Simulation summary

BaIrF₆ (space group R3̄m, rhombohedral), (112̄0) in-plane biaxial strain of +1.5%
functional: LDA
magnetic moment: 0.12 μB/atom

CrMoSi₄C₆ (space group P3m1, trigonal)
functional: OFR2
magnetic moment: 0.17 μB/atom

Zr₂CrPt (space group Cmmm, orthorhombic)
functional: r²SCAN
magnetic moment: 0.16 μB/atom

InGeCrF₆ (space group P3, trigonal), +1.5% strain along the [112̄0] axis, no transverse cell relaxation
functional: r²SCAN+rVV10
magnetic moment: 0.33 μB/atom

hexagonal Mn₃Ge (space group P6₃/mmc, hexagonal), (112̄0) in-plane biaxial strain of +2.4%
functional: LDA
magnetic moment: 2.10 μB/atom
observed: unstrained Mn3Ge (D0_22, I4/mmm): saturation moment per atom 0.23 μB (298 K, composition Mn3.4Ge)

NiPd₃Ag (space group C2/c, monoclinic)
functional: HSE06
magnetic moment: 0.37 μB/atom

WMn2Pt (space group P4/mmm)
functional: LDA
magnetic moment: 0.36 μB/atom

HfV₂O₄ (space group Imma, orthorhombic)
functional: HSE06
magnetic moment: 0.00 μB/atom

Cu₂FeSiSe₄ (space group Fmm2, orthorhombic)
functional: HSE06
magnetic moment: 0.00 μB/atom

MnFe₂Al₃ (space group Cmmm, orthorhombic)
functional: r²SCAN
magnetic moment: 1.12 μB/atom

VMnIn₂ (space group F4̄3m, cubic)
functional: rSCAN
magnetic moment: 1.83 μB/atom

Ca₃Ru₂Au (space group P4/mmm, tetragonal)
functional: PBEsol
remark: doubtful
magnetic moment: 0.34 μB/atom

AgCuF₆ (space group P312, trigonal)
functional: WC
magnetic moment: 0.00 μB/atom

Y₂CrN (space group C2/m, monoclinic)
functional: PBEsol
magnetic moment: 0.80 μB/atom

3R-CuFeO₂
functional: r²SCAN+rVV10
magnetic moment: 1.25 μB/atom
observed: saturation moment per atom 1.25 μB (delafossite, rhombohedral, powder, in a saturating field, 8 K, pulsed-field magnetization)

CaFeOTe (space group P2₁/m, monoclinic), at the lattice parameters of CaFeOSe
functional: r²SCAN+rVV10
magnetic moment: 0.00 μB/atom